{"formula": "ZnTlInSnP4", "sg": "#82", "xc": "HSE", "density [g/cm³]": 5.297, "mean distance to the nearest neighbour [Å]": 2.469, "lattice constant a [Å]": 5.810, "lattice constant c [Å]": 11.65, "mean distance from In to its 4 nearest neighbours [Å]": 2.545, "mean distance from Tl to its 4 nearest neighbours [Å]": 2.589}
{"formula": "LaGaSe2", "sg": "#166", "xc": "HSE", "density [g/cm³]": 5.119, "mean distance to the nearest neighbour [Å]": 3.057, "lattice constant a [Å]": 4.355, "lattice constant c [Å]": 21.72, "mean distance from the La site to its 6 nearest neighbours [Å]": 3.014}
{"formula": "Y2ScAl6", "sg": "#191", "xc": "r²SCAN", "density [g/cm³]": 3.538, "mean distance to the nearest neighbour [Å]": 2.759, "lattice constant a [Å]": 7.825, "lattice constant c [Å]": 3.404, "mean distance from the Al site to its 3 nearest neighbours [Å]": 2.608}
{"formula": "ReMoB2", "sg": "Amm2", "xc": "r²SCAN", "density [g/cm³]": 12.46, "mean distance to the nearest neighbour [Å]": 2.065, "lattice constant a [Å]": 3.048, "lattice constant b [Å]": 3.099, "lattice constant c [Å]": 8.574, "mean distance from the Mo site to its 6 nearest neighbours [Å]": 2.295}
{"formula": "Ca2Zn2O2SeTe", "sg": "#156", "xc": "r²SCAN", "density [g/cm³]": 4.659, "mean distance to the nearest neighbour [Å]": 2.168, "lattice constant a [Å]": 3.955, "lattice constant c [Å]": 11.82, "mean distance from the Ca site to its 3 nearest neighbours [Å]": 2.342}
{"formula": "Sb3AlN3P", "sg": "#156", "xc": "r²SCAN", "density [g/cm³]": 5.103, "mean distance to the nearest neighbour [Å]": 2.151, "lattice constant a [Å]": 3.978, "lattice constant c [Å]": 11.04, "mean distance from the Sb site to its first shell of neighbours [Å]": 2.313}
{"formula": "La2Lu2S4TeSe", "sg": "C2", "xc": "HSE", "density [g/cm³]": 5.172, "mean distance to the nearest neighbour [Å]": 2.764, "lattice constant a [Å]": 6.840, "lattice constant b [Å]": 13.60, "lattice constant c [Å]": 6.841, "β of the conventional cell [°]": 103.8}
{"formula": "ZnHgGe2O6", "sg": "R3", "xc": "r²SCAN", "density [g/cm³]": 8.313, "mean distance to the nearest neighbour [Å]": 1.937, "lattice constant a [Å]": 5.168, "lattice constant c [Å]": 13.14, "mean distance from the Ge site to its 6 nearest neighbours [Å]": 1.923}
{"formula": "Cs2KRhCl6", "sg": "#225", "xc": "r²SCAN", "density [g/cm³]": 3.426, "mean distance to the nearest neighbour [Å]": 2.698, "lattice constant a [Å]": 10.64, "mean distance from the K site to its 6 nearest neighbours [Å]": 2.965}
{"formula": "ferroelectric orthorhombic zirconium(IV) oxide", "xc": "r²SCAN", "density [g/cm³]": 5.986, "mean distance to the nearest neighbour [Å]": 2.068, "lattice constant a [Å]": 5.287, "lattice constant b [Å]": 5.073, "lattice constant c [Å]": 5.098, "shortest distance from Zr to another atom [Å]": 2.038, "experiment": "a = 5.26, b = 5.068, c = 5.077 Å (diffraction, on the paper's own axes); ZrO2 (monoclinic, P21/c): density = 5.73 g/cm³"}
{"formula": "ordered GaSbS1.5Te1.5", "sg": "#166", "xc": "r²SCAN+D3(BJ)", "density [g/cm³]": 5.802, "mean distance to the nearest neighbour [Å]": 2.729, "lattice constant a [Å]": 3.839, "lattice constant c [Å]": 57.97, "mean distance from the Ga site to its 6 nearest neighbours [Å]": 2.597}
{"formula": "KCN (potassium cyanide)", "sg": "#62", "xc": "HSE", "density [g/cm³]": 0.909, "mean distance to the nearest neighbour [Å]": 1.715, "lattice constant a [Å]": 10.53, "lattice constant b [Å]": 5.021, "lattice constant c [Å]": 9.003, "mean distance from the K site to its 4 nearest neighbours [Å]": 2.841, "experiment": "KCN (cubic, Fm-3m): density = 1.55 g/cm³ (298 K)"}